## Al$_{3}$PAs$_{2}$ (C222$_{1}$, no. 20)
GFN1-xTB (tight binding) results
bulk modulus: 68 GPa

## alpha-Ca$_{2}$SiO$_{4}$ (P-3m1, no. 164)
SevenNet-0 (machine-learned potential) results
volume: 13 Å³ per atom
expt.: Ca2SiO4 (P21/c): volume 12.38 Å³/atom (diffraction)

## Ti$_{2}$TaC$_{2}$Si (P6$_{3}$mc, no. 186)
PET-MAD-S 1.6 (machine-learned potential) results
lowest optical phonon at the zone centre (negative if imaginary): 61.32 cm⁻¹

## SnC (P3m1, no. 156)
PBE results
remark: without LO-TO splitting
top optical phonon: 794 cm⁻¹

## BaTe2 (I4/mcm), +2% biaxial strain in the (001) plane, other dimensions held
GW (G₀W₀@PBE) results
computed band gap: 1.1 eV

## YbMg$_{2}$Bi$_{2}$ (P-3m1, no. 164), biaxial ε$_{∥}$ = -1.2%, (0001) plane
SevenNet-0 (machine-learned potential) results
energy relative to the unstrained cell: 1.066 meV/atom
mean in-plane stress, positive in tension: -0.475 GPa

## ilmenite-type LiTaO$_{3}$
PBE results
remark: without LO-TO splitting
top optical phonon: 762 cm⁻¹

## Sc$_{3}$AlC (Pm-3m, no. 221), constrained to the Ti$_{3}$AlC lattice
SevenNet-l3i5 (machine-learned potential) results
remark: without LO-TO splitting
top optical phonon: 514 cm⁻¹

## SrCaTi$_{2}$O$_{6}$ (I-42m, no. 121), -4.5% biaxial strain in (001), no Poisson relaxation
PBEsol results
mean distance to the nearest neighbour: 1.998 Å
shortest distance from O to its first shell of neighbours: 1.882 Å
longest distance from O to its first shell of neighbours: 1.952 Å

## ordered LiCl$_{0.75}$Br$_{0.25}$ (Cmmm, no. 65), -3% strain along [100], no Poisson relaxation
vdW-DF2 results
computed smallest direct gap: 5.596 eV

## La$_{2}$Ni$_{2}$In (P4/mbm, no. 127), strained +1.5% in shear between [110] and [001]
LAK results
density of states within about 0.2 eV of the Fermi level: 0.669 states/eV per atom

## Ba$_{2}$LaSbO$_{6}$ (R-3, no. 148), biaxial ε$_{∥}$ = -1%, (0001) plane
PBE results
mean electron mass: 0.65 electron masses

## PbBr$_{2}$ (P4$_{2}$/mnm, no. 136), +1% biaxial strain in (001), no Poisson relaxation
PBEsol results
mean electronic relative permittivity: 5.140
long-wavelength refractive index (mean over directions): 2.267
expt.: unstrained PbBr2 (Pnma): refractive index 2.53 (white light)

## MgScSe$_{2}$I (I-4m2, no. 119), strained +0.75% in shear between [001] and [100]
PBEsol+SOC results
computed smallest direct gap: 1.682 eV

## LiLu4Co (F-43m)
PBE results
energy of formation: -0.1 eV per atom

## Mn$_{2}$Fe$_{3}$O$_{8}$ (Cmce, no. 64)
PBE+U results
largest spin moment on one atom: 4.250 μB

## V$_{2}$NbCN$_{2}$ (Immm, no. 71)
WC results
density of states within about 0.2 eV of the Fermi level: 0.644 states/eV per atom

## delta2-MoN
r²SCAN results
lowest optical phonon at the zone centre (negative if imaginary): 148.9 cm⁻¹

## Mn$_{3}$Co$_{3}$Pt$_{2}$ (P4mm, no. 99), +2% biaxial strain in (001), no Poisson relaxation
r²SCAN results
remark: not the ground state
density of states within about 0.2 eV of the Fermi level: 0.565 states/eV per atom
spin polarisation near the Fermi level: -41.62 %
largest spin moment on one atom: 3.942 μB
mean in-plane stress, positive in tension: 6.249 GPa

## Dy$_{3}$AlN (Pm-3m, no. 221)
PBEsol results
volume: 21 Å³ per atom

## BiInSe$_{2}$Te (R3m, no. 160)
PBE0 results
computed band gap: 1.3 eV

## TiSnS$_{3}$Se (P3m1, no. 156), biaxial ε$_{∥}$ = +2.4%, (0001) plane
LDA results
computed band gap: 0.0 eV

## Mg$_{14}$InSb (P-6m2, no. 187)
PBE results
remark: doubtful: the k-mesh, or the interpolation on it, may be too coarse
mean distance to the nearest neighbour: 3.147 Å
lattice constant a: 6.444 Å
lattice constant c: 10.22 Å

## NiAg (R-3m)
PBEsol results
elastic Debye temperature: 341.2 K

## L12 PdNi$_{3}$
PET-OMat-S (machine-learned potential) results
longitudinal speed of sound in a polycrystal: 5.488 km/s
transverse speed of sound in a polycrystal: 2.860 km/s
elastic Debye temperature: 416.2 K

## Sc$_{2}$GeHfO$_{7}$ (Cm, no. 8), +2% biaxial strain in (001), no Poisson relaxation
r²SCAN results
energy relative to the unstrained cell: 10.16 meV/atom
mean in-plane stress, positive in tension: 6.242 GPa

## La2FeAlO6 (R-3), -0.8% biaxial strain in the (0001) plane
PBEsol results
volume: 11 Å³ per atom

## ordered Cd$_{0.5}$Zn$_{0.5}$Te (P3m1, no. 156)
PBE0 results
computed band gap: 2.1 eV

## LaNiAl$_{3}$ (I4mm, no. 107)
PET-OMat-S (machine-learned potential) results
lowest optical phonon at the zone centre (negative if imaginary): 99.16 cm⁻¹

## L12 HfIr$_{3}$
r2SCAN+rVV10 results
volume: 15 Å³ per atom
expt.: volume 15.23 Å³/atom (diffraction)

## InGaAl2Sb4 (P1), P1 order with 54% unlike pairs
r²SCAN results
energy of formation: -0.2 eV per atom

## antifluorite K$_{2}$Se (Fm-3m, no. 225), +3% biaxial strain in (001), no Poisson relaxation
PBEsol results
remark: doubtful
hole mass (harmonic mean over directions): 2.926 m_e